Simulation summary

According to r²SCAN, nickel chromite [I41md] has a maximum local magnetic moment of 2.39 μ_B, a magnetisation μ_0M of 0.65 T and a min(E_non-FM) − E_FM of -87 meV per magnetic atom. Measurements on NiCr2O4 (Fddd) find an ordered moment of 1.83 μB (for Ni, 2 K, neutron powder diffraction). Measurements on NiCr2O4 (spinel, Fd-3m) find a saturation moment per atom of 0.0471 μB.

According to r²SCAN, Na2Fe(SO4)2·2H2O [P-1] has a net spin moment of 0.0 μB/atom.

According to r²SCAN, CdO4TlV [R3] has a net spin moment of 0.0 μB/atom.

At the r2SCAN+rVV10 level, thallium bismuth sulfide [R-3m] shows a mean atomic volume of 27 Å³ per atom. When it is measured, the volume is 26.59 Å³/atom (295 K, diffraction).